Simulation summary

monoclinic Cd₄S₃Se in Pm by HSE06 => lattice constant a 6.857 Å, lattice constant b 4.214 Å, lattice constant c 7.306 Å, density 4.914 g/cm³, mean distance to the nearest neighbour 2.562 Å, β of the conventional cell 90.03 °
trigonal InAlWO₆ (indium aluminum tungsten oxide) in P3̄1c by r2SCAN => lattice constant a 4.992 Å, lattice constant c 9.194 Å, density 7.058 g/cm³, mean distance to the nearest neighbour 1.932 Å
tetragonal intermetallic MgZr₂Pt₉ in P4/mmm, +2% biaxial strain in the (110) plane by r2SCAN => lattice constant a 4.012 Å, lattice constant c 12.15 Å, density 16.68 g/cm³, mean distance to the nearest neighbour 2.787 Å, shortest distance from Zr to its first shell of neighbours 2.788 Å, longest distance from Zr to its first shell of neighbours 2.905 Å
cubic V₂Pt₆B (vanadium platinum boride) in Fm3̄m by r2SCAN => lattice constant a 8.059 Å, density 16.29 g/cm³, mean distance to the nearest neighbour 2.250 Å
monoclinic Ba₃SrPd₄Te₄ (barium strontium palladium telluride) in C2 by r2SCAN => lattice constant a 6.533 Å, lattice constant b 16.32 Å, lattice constant c 6.534 Å, density 6.845 g/cm³, mean distance to the nearest neighbour 2.961 Å, β of the conventional cell 90.28 °
monoclinic intermetallic PdCo₂Pt₅Ni₂ in P2/m, +2% uniaxial strain along [100] by r2SCAN => lattice constant a 4.703 Å, lattice constant b 2.694 Å, lattice constant c 10.98 Å, density 15.86 g/cm³, mean distance to the nearest neighbour 2.628 Å, shortest distance from Ni to its first shell of neighbours 2.637 Å
orthorhombic In₂GaS (indium gallium sulfide) in Cmcm, -2% biaxial strain in the (010) plane by r2SCAN => lattice constant a 4.061 Å, lattice constant b 21.79 Å, lattice constant c 3.959 Å, density 6.282 g/cm³, mean distance to the nearest neighbour 2.764 Å, shortest distance from S to its first shell of neighbours 2.676 Å
monoclinic Sn₃GeTe₄ in P2/c, -1.5% uniaxial strain along [001] by r2SCAN => lattice constant a 7.751 Å, lattice constant b 9.002 Å, lattice constant c 7.567 Å, density 6.271 g/cm³, mean distance to the nearest neighbour 2.998 Å, shortest distance from Sn to its first shell of neighbours 3.060 Å
orthorhombic SiSe2 in Ibam, -3% biaxial strain in the (001) plane by r²SCAN+D3(BJ) => lattice constant a 5.766 Å, lattice constant b 9.378 Å, lattice constant c 5.848 Å, density 3.908 g/cm³, mean distance to the nearest neighbour 2.279 Å, shortest distance from Si to its first shell of neighbours 2.279 Å; vs expt.: SiSe2 (Ibam): a = 6.003 Å (quoted from Pearson's Handbook, on the paper's own axes); unstrained SiSe2 (Ibam): density = 3.65 g/cm³
orthorhombic Al₄InP₂Sb₃ in Imm2, +1.5% uniaxial strain along [001] by HSE06 => lattice constant a 4.178 Å, lattice constant b 21.01 Å, lattice constant c 6.060 Å, density 4.057 g/cm³, mean distance to the nearest neighbour 2.494 Å, shortest distance from Al to its first shell of neighbours 2.378 Å
rhombohedral Al₇Sb₅As₂ in R3m by HSE06 => lattice constant a 4.264 Å, lattice constant c 73.20 Å, density 4.094 g/cm³, mean distance to the nearest neighbour 2.582 Å, shortest distance from Sb to its first shell of neighbours 2.635 Å, longest distance from Sb to its first shell of neighbours 2.667 Å
Ta5S8 in C2/m, +0.8% biaxial strain in the (100) plane by r²SCAN+D3(BJ) => lattice constant a 25.31 Å, lattice constant b 3.278 Å, lattice constant c 5.791 Å, density 8.213 g/cm³, mean distance to the nearest neighbour 2.453 Å, shortest distance from S to its first shell of neighbours 2.427 Å
monoclinic Ba₄PbSeI₂ in P2/m, -1.5% biaxial strain in the (001) plane by r2SCAN => lattice constant a 8.393 Å, lattice constant b 4.930 Å, lattice constant c 8.940 Å, density 5.168 g/cm³, mean distance to the nearest neighbour 3.429 Å, shortest distance from Pb to its first shell of neighbours 3.339 Å
rhombohedral intermetallic Au₄AgCuAl₂ in R3̄m by r2SCAN => lattice constant a 4.469 Å, lattice constant c 22.08 Å, density 13.21 g/cm³, mean distance to the nearest neighbour 2.664 Å, shortest distance from Cu to its first shell of neighbours 2.618 Å, longest distance from Cu to its first shell of neighbours 2.705 Å
chalcopyrite AgAlSe₂, -1.6% uniaxial strain along [110] by HSE06 => lattice constant a 5.956 Å, lattice constant c 11.10 Å, density 4.941 g/cm³, mean distance to the nearest neighbour 2.459 Å, shortest distance from Ag to its first shell of neighbours 2.659 Å, longest distance from Ag to its first shell of neighbours 2.666 Å; vs expt.: unstrained AgAlSe2 (chalcopyrite, I-42d): a = 5.956, c = 10.75 Å, density = 5.07 g/cm³ (X-ray)
Ba2Pt3CuSn4 in P-4m2 by r2SCAN => lattice constant a 4.751 Å, lattice constant c 10.68 Å, density 9.638 g/cm³, mean distance to the nearest neighbour 2.875 Å, shortest distance from Sn to its first shell of neighbours 2.698 Å, longest distance from Sn to its first shell of neighbours 2.726 Å
Mn2Fe4CoNi5 in Pmm2, +1% uniaxial strain along [010] by PBEsol => lattice constant a 2.440 Å, lattice constant b 3.551 Å, lattice constant c 14.68 Å, density 8.952 g/cm³, mean distance to the nearest neighbour 2.420 Å, shortest distance from Co to its first shell of neighbours 2.388 Å
rhombohedral intermetallic Hf₂V₃Fe in R3̄m by r2SCAN => lattice constant a 5.167 Å, lattice constant c 11.98 Å, density 10.17 g/cm³, mean distance to the nearest neighbour 2.629 Å
monoclinic Ag₃BiSe₄ (silver bismuth selenide) in C2/m by PBEsol => lattice constant a 10.95 Å, lattice constant b 7.879 Å, lattice constant c 4.118 Å, density 7.934 g/cm³, mean distance to the nearest neighbour 2.660 Å, β of the conventional cell 90.47 °
cubic intermetallic In₂Pb in Fm3̄m by r2SCAN => lattice constant a 7.324 Å, density 7.385 g/cm³, mean distance to the nearest neighbour 3.171 Å
beta-acetonitrile (C₂H₃N) by HSE06+D3 (remark: doubtful: two programs disagree under rVV10) => lattice constant a 6.007 Å; vs expt.: a = 6.187, b = 5.282, c = 7.887 Å (206 K, diffraction, on the paper's own axes)
monoclinic C₆H₉AlF₃NO in P2₁/c by r²SCAN+D3(BJ) (remark: doubtful: two programs disagree under rVV10) => lattice constant a 7.716 Å, lattice constant c 13.98 Å, β of the conventional cell 90.73 °
BaBiO3 in Pm-3m, at 4 GPa by r2SCAN => lattice constant a 4.330 Å, density 8.065 g/cm³, mean distance to the nearest neighbour 2.344 Å, shortest distance from O to its first shell of neighbours 2.165 Å, longest distance from O to its first shell of neighbours 2.165 Å, change in volume -3.021 %; vs expt.: BaBiO3 (orthorhombic) at ambient pressure: density = 7.88 g/cm³
tetragonal MgLa₂CoC (magnesium lanthanum cobalt carbide) in P4/mmm, at 6 GPa by r2SCAN => lattice constant a 5.327 Å, lattice constant c 3.601 Å, density 6.062 g/cm³, mean distance to the nearest neighbour 2.429 Å, shortest distance from Mg to its first shell of neighbours 3.215 Å, longest distance from Mg to its first shell of neighbours 4.175 Å
orthorhombic RbTlF₂ (rubidium thallium fluoride) in Amm2 by HSE06 => lattice constant a 3.947 Å, lattice constant b 3.865 Å, lattice constant c 12.88 Å, density 5.543 g/cm³, mean distance to the nearest neighbour 2.569 Å
delafossite PtCoO₂, +3% uniaxial strain along [0001] by r2SCAN => lattice constant a 2.804 Å, lattice constant c 18.36 Å, density 11.40 g/cm³, mean distance to the nearest neighbour 1.944 Å, shortest distance from O to its first shell of neighbours 1.909 Å, longest distance from O to its first shell of neighbours 2.048 Å; vs expt.: unstrained PtCoO2 (delafossite, R-3m): a = 2.823, c = 17.808 Å (hexagonal setting, powder XRD)
hexagonal Nb₄GaC₃ (niobium gallium carbide) in P6₃/mmc by r2SCAN => lattice constant a 3.153 Å, lattice constant c 23.93 Å, density 7.696 g/cm³, mean distance to the nearest neighbour 2.278 Å
orthorhombic HfZr₃Mo₂Si₄ (hafnium zirconium molybdenum silicide) in Amm2, -1% biaxial strain in the (001) plane by r2SCAN => lattice constant a 3.748 Å, lattice constant b 9.384 Å, lattice constant c 9.529 Å, density 7.495 g/cm³, mean distance to the nearest neighbour 2.543 Å, shortest distance from Si to its first shell of neighbours 2.380 Å
triclinic intermetallic Pd₈Ni₃Pt in P1, -0.8% uniaxial strain along [100] by PBEsol => lattice constant a 5.175 Å, lattice constant b 5.401 Å, lattice constant c 6.904 Å, density 12.32 g/cm³, mean distance to the nearest neighbour 2.595 Å, shortest distance from Pt to its first shell of neighbours 2.574 Å
monoclinic intermetallic In₄Pd₆SnPb in C2/m, +1% biaxial strain in the (100) plane by r2SCAN => lattice constant a 13.97 Å, lattice constant b 4.693 Å, lattice constant c 8.259 Å, density 10.75 g/cm³, mean distance to the nearest neighbour 2.789 Å, shortest distance from Pd to its first shell of neighbours 2.723 Å
orthorhombic intermetallic AgZn₅ in Cmmm, +1.2% biaxial strain in the (001) plane by r2SCAN => lattice constant a 3.916 Å, lattice constant b 11.97 Å, lattice constant c 3.794 Å, density 8.120 g/cm³, mean distance to the nearest neighbour 2.699 Å, shortest distance from Zn to its first shell of neighbours 2.686 Å
orthorhombic AlNbO₄ (aluminum niobium oxide) in Cmcm by HSE06 => lattice constant a 5.632 Å, lattice constant b 8.575 Å, lattice constant c 5.863 Å, density 4.314 g/cm³, mean distance to the nearest neighbour 1.839 Å